Computed values

CrIrTa2 [P4/mmm, no. 123], (001) in-plane biaxial strain of -2.4%
functional: DFT-HSE06
V/N: 14.9 Å^3/atom

AuBr2Cl2K2 [Cmmm, no. 65], (001) in-plane biaxial strain of -1.5%
functional: PET-OMAD-S (machine-learned potential)
V/N: 29.8 Å^3/atom

AlGaPSb [P2221, no. 17]
functional: DFT-HSE06
V/N: 24.5 Å^3/atom

Mg2SSe [R-3m, no. 166], (0001) in-plane biaxial strain of +1%
functional: DFT-PBEsol
V/N: 19.0 Å^3/atom

AgCuLaZn3 [P-6m2, no. 187]
functional: DFT (LDA)
V/N: 17.1 Å^3/atom

Al2Ni3Sn [P-3m1, no. 164]
functional: DFT-PBEsol
V/N: 12.9 Å^3/atom

LiHfPtIn [F-43m]
functional: r2SCAN+rVV10
V/N: 16.8 Å^3/atom

CHfMoN2Zr [Cmcm, no. 63], at 8 gigapascals
functional: MACE-MPA-0 (machine-learned potential)
V/N: 11.3 Å^3/atom

BaCdO2 [Pnma]
functional: r2SCAN+D4
V/N: 16.8 Å^3/atom
experiment: volume 16.86 Å³/atom (diffraction)

N2SiZn [R3m, no. 160], at 20 gigapascals
functional: SevenNet-l3i5+D3(BJ) (machine-learned potential)
V/N: 9.6 Å^3/atom

Cu2Si [P-62m, no. 189]
functional: DFT-PBEsol
V/N: 11.9 Å^3/atom

monoclinic Cu2S3Si [Cc, no. 9]
functional: r2SCAN-L
V/N: 17.5 Å^3/atom

Sc2S3 [C2/m]
functional: DFT-PBEsol
V/N: 20.6 Å^3/atom

D0a NbNi3, (010) in-plane biaxial strain of +0.8%
functional: r2SCAN+SOC
V/N: 12.2 Å^3/atom
experiment: unstrained NbNi3 (Pmmn): volume 12.32 Å³/atom (diffraction)

AuNi5Sn2 [Amm2, no. 38]
functional: DFT-r2SCAN
V/N: 13.6 Å^3/atom

AuCuPdSn2 [P3m1, no. 156]
functional: PET-MAD-S 1.6 (machine-learned potential)
V/N: 18.9 Å^3/atom

GeSi3V2 [Amm2, no. 38]
functional: MS-PBEl
V/N: 13.1 Å^3/atom

AlHNNa [P63mc, no. 186]
functional: CAM-B3LYP
V/N: 11.2 Å^3/atom

Bi3Ga7P2Sb2 [R3m, no. 160]
functional: DFT-PBEsol
V/N: 27.3 Å^3/atom

C2HfNbTa [Imm2, no. 44], (001) in-plane biaxial strain of -2%
functional: DFT-PBEsol
V/N: 13.2 Å^3/atom

Co3Rh [Pm-3m, no. 221]
functional: PET-OMat-S (machine-learned potential)
V/N: 11.9 Å^3/atom

In4TiZn2Zr5 [I4/mmm, no. 139]
functional: PET-OMat-S (machine-learned potential)
V/N: 20.5 Å^3/atom

B2CSe [I-42d, no. 122]
functional: DFT (LDA)
V/N: 9.6 Å^3/atom

BaBrCl [P4/nmm, no. 129]
functional: DFT (LDA)
V/N: 32.7 Å^3/atom

Cl4Fr2Sn [I4/mmm, no. 139]
functional: HISS
V/N: 39.1 Å^3/atom

half-Heusler AlLiSn [F-43m, no. 216]
functional: revTPSS
V/N: 22.0 Å^3/atom

ILaO4Sb2 [P4/mmm, no. 123]
functional: DFT-PBEsol
V/N: 17.9 Å^3/atom

Ca2LaFeO6 [Fm-3m]
functional: MACE-MPA-0 (machine-learned potential)
remark: not the ground state
V/N: 13.9 Å^3/atom

B3N2P [I-4m2]
functional: DFT-r2SCAN
V/N: 7.7 Å^3/atom

YMn2GeSi [I4mm]
functional: DFT-PBEsol
V/N: 15.6 Å^3/atom

AgCu5 [R32, no. 155]
functional: r2SCAN+SOC
V/N: 12.5 Å^3/atom

Br5ILi2Te [Cm, no. 8], uniaxial strain ∥ [100]: -2%
functional: r2SCAN+D3(BJ)
V/N: 28.7 Å^3/atom